Calculated properties

When a sheet of SnSe (under an in-plane biaxial strain of +2%) is calculated with GLLB-SC (remark: doubtful), the mean electron effective mass is 0.17 m_e. When Ge2Sc2Te5 [Cm] is calculated with PBE, the hole mass (harmonic mean over directions) is 0.207 m_e. When Ga₂CS [R3m] (ε_[0001] = +2%, uniaxial) is calculated with MACE-MPA-0 (machine-learned potential), the volume is 16.2 Å³/atom. When hcp Ir (+1% isotropic strain within the (0001) plane) is calculated with PET-MAD-S 1.6 (machine-learned potential), the lowest optical phonon at the zone centre (negative if imaginary) is 102.0 cm⁻¹. When YScAlN₃ [P3m1] is calculated with PET-MAD-S 1.6 (machine-learned potential), the formation energy is -1.74 eV/atom. We ran PBEsol on NaLaTi2O6 [I-42m] (+1.2% biaxial strain in the (001) plane) and found that its strain normal to the (001) plane is -0.804 %. When BC8 Si is calculated with PET-OMAD-S (machine-learned potential), the volume is 18.0 Å³/atom. Experiment gives Si (Ia-3) a volume of 18.26 Å³/atom (diffraction). We ran PBE+D3(BJ) on HfPt₃Se₈ [C2/m] and found that its bulk modulus is 40 GPa. When Ru₅Ir [R32] (ε_[112̄0] = -3%, uniaxial) is calculated with vdW-DF-C09, the density of states within about 0.2 eV of the Fermi level is 0.820 states/eV per atom, the energy relative to the unstrained cell is 21.17 meV/atom and the uniaxial stress, positive in tension is -17.46 GPa. When Pt₆GeSi₂ [P31m] (at p = 2 GPa) is calculated with PBEsol, the volume is 14.6 Å³/atom. When a sheet of GeSe₂ (under an in-plane biaxial strain of +3.2%) is calculated with PBE, the electron affinity is 5.84 eV. When Hg3Zn2Se2Te3 [R3m] (+2.4% uniaxial strain along [11-20]) is calculated with PBE, the lattice constant c is 54.55 Å, the density is 6.688 g/cm³, the mean distance to the nearest neighbour is 2.670 Å, the shortest distance from Se to its first shell of neighbours is 2.483 Å, the longest distance from Se to its first shell of neighbours is 2.743 Å and the mean transverse strain is -0.773 %. We ran HSEsol on zinc-blende SiGe [F4̄3m] (+2.4% isotropic strain within the (110) plane) and found that its calculated band gap is 0.87 eV. Experiment gives Si0.5Ge0.5 (alloy, amorphous) an optical gap of 1.43 eV (film, hydrogenated a-Si,Ge:H, about 50 at.% Ge, magnetron sputtered, Tauc plot). When Sn₂Ge₅Si [R3m] is calculated with SCAN, the calculated band gap is 0.00 eV. When InBN₂ [R3m] (at p = 8 GPa) is calculated with HSE06@PBE, the calculated band gap is 1.89 eV. We ran BLYP on B₂NP [P3m1] (ε_[11̄00] = +1%, uniaxial) and found that its volume is 9.2 Å³/atom. We ran MACE-MPA-0 (machine-learned potential) on La₂ScCr [Pmm2] (remark: without LO-TO splitting) and found that its highest zone-center phonon frequency is 133 cm-1. When YScIn₂N₄ [Cm] (+2% isotropic strain within the (100) plane) is calculated with PBEsol0, the calculated smallest direct gap is 2.658 eV. We ran r²SCAN on PbCd₅S₂Se₄ [Cm] (ε_[010] = -1.5%, uniaxial) (remark: doubtful) and found that its hole mass (harmonic mean over directions) is 1.108 m_e. When Al₄TeSeS₂ [P3m1] is calculated with optB88-vdW, the hole mass (harmonic mean over directions) is 0.321 m_e. We ran PBEsol on ZnBi2SnO6 [R3] and found that its density is 8.662 g/cm³, its mean distance to the nearest neighbour is 2.093 Å, its lattice constant a is 5.712 Å, its lattice constant c is 14.21 Å and its mean distance from the Zn site to its 6 nearest neighbours is 2.142 Å. We ran r²SCAN on MgSnGe₂Sb₄ [Cm] (ε_[010] = +3%, uniaxial) (remark: doubtful) and found that its energy relative to the unstrained cell is 4.173 meV/atom. We ran SevenNet-l3i5 (machine-learned potential) on Ru₂IrCuAl₄ [Pmmm] (+1.5% isotropic strain within the (100) plane) and found that its energy relative to the unstrained cell is 4.814 meV/atom and its mean in-plane stress, positive in tension is 3.782 GPa. When Ca₂Au₂Pb [P4/mbm] (ε_[110] = -1%, uniaxial) is calculated with PBE (remark: doubtful), the energy relative to the unstrained cell is 0.406 meV/atom.